{"compound": "thallium silver cadmium telluride TlAgCdTe3", "space_group": "Cm, monoclinic", "method": "Boltzmann equation in r2SCAN+rVV10", "remark": "without scattering by electrons", "ratio of κL in the most conductive direction to that in the least conductive at room temperature (Boltzmann transport, r²SCAN)": 1.13, "κ_lat along the lowest-conductivity axis (T = 300 K, BTE, r²SCAN) [W/m·K]": 1.34, "isotropically averaged lattice contribution to the thermal conductivity at room temperature (vdW-corrected r2SCAN) [W/m·K]": 1.43}
{"compound": "magnesium fluoride MgF2", "space_group": "Pbcn, orthorhombic", "method": "DFT-HSE06", "computed bandgap [eV]": 9.66, "expt.": "MgF2 (P42/mnm): band gap = 12.2 eV"}
{"compound": "intermetallic Ca5Al2Bi6", "space_group": "Pbam, orthorhombic", "method": "r2SCAN+rVV10, Reuss's bound at 300 K", "Reuss bulk modulus at room temperature from dispersion-corrected r2SCAN [GPa]": 36.1}
{"compound": "Pd3Bi2S2", "space_group": "I213", "method": "r2SCAN+rVV10", "B0 [GPa]": 78}
{"compound": "chalcopyrite MgSiP2", "space_group": "I-42d, tetragonal", "system": "temperature: 300, mass of: Mg, mass: 112.4", "method": "Boltzmann equation in r2SCAN, with Mg's mass set to 112.4", "off-diagonal share of the phonon thermal conductivity at room temperature from r2SCAN Boltzmann transport with one atomic species assigned a different mass [%]": 0.75, "r2SCAN BTE 4ph share of heat-carrying phonon scattering at room temperature with mass substitution on one element [%]": 7.7, "phonon MFP at 50% κL accumulation at room temperature from the r2SCAN BTE with the atomic mass of one element modified [nm]": 361.1, "BTE-calculated LTC along the a axis at room temperature using r2SCAN with one element assigned a different mass [W/m·K]": 15.21, "phonon thermal conductivity along the b axis at room temperature from r²SCAN Boltzmann transport calculations with the mass of one atomic species modified [W/m·K]": 15.21, "r²SCAN Boltzmann transport lattice thermal conductivity κ_lat along c at room temperature with an artificial mass for one element [W/m·K]": 12.61}
{"compound": "cubic ZrV2O7", "space_group": "Pa-3, cubic", "method": "r2SCAN+U with independent particles and r2SCAN+U's gap, where absorption reaches 1 per μm", "remark": "by direct transitions alone, 0.14 eV above the indirect gap", "photon energy at α = 1 × 10⁴ cm⁻¹ [eV]": 3.15}
{"compound": "hafnium zinc nitride Hf3ZnN", "space_group": "Cmcm, orthorhombic", "system": "(011) surface plane", "method": "DFT-r2SCAN", "surface energy σ [J/m2]": 2.09}
{"compound": "ZnBe3Te4", "space_group": "P-43m", "method": "Boltzmann equation in r2SCAN", "coherence fraction κC/(κP + κC) at room temperature from r2SCAN BTE calculations [%]": 0.72, "ratio of κL in the most conductive direction to that in the least conductive at room temperature (Boltzmann transport, r²SCAN)": 1.00, "κ_lat along the lowest-conductivity axis (T = 300 K, BTE, r²SCAN) [W/m·K]": 24.18, "mean relative phonon linewidth at room temperature (BTE, r2SCAN) [%]": 0.46, "r2SCAN direction-averaged lattice thermal conductivity κL at room temperature [W/m·K]": 24.18}
{"compound": "ZnN2H4Te", "space_group": "P21", "method": "DFT-HSE06", "computed direct band gap [eV]": 3.34}
{"compound": "β-ZnMoO4", "method": "r2SCANh", "remark": "without LO-TO splitting", "highest optical phonon frequency at Γ [cm-1]": 905, "expt.": "highest zone-centre phonon = 878 cm⁻¹ (powder, FT-Raman)"}
{"compound": "La4O4Se3", "space_group": "Amm2, orthorhombic", "method": "an optimally tuned hybrid (PBE-based, with a spin-orbit correction)", "computed difference between the minimum direct gap and the fundamental gap with the optimally tuned hybrid functional [eV]": 0.00}
{"compound": "sodium iron tin oxide NaFeSnO4", "space_group": "P21/c, monoclinic", "method": "r2SCAN+U", "B0 [GPa]": 139}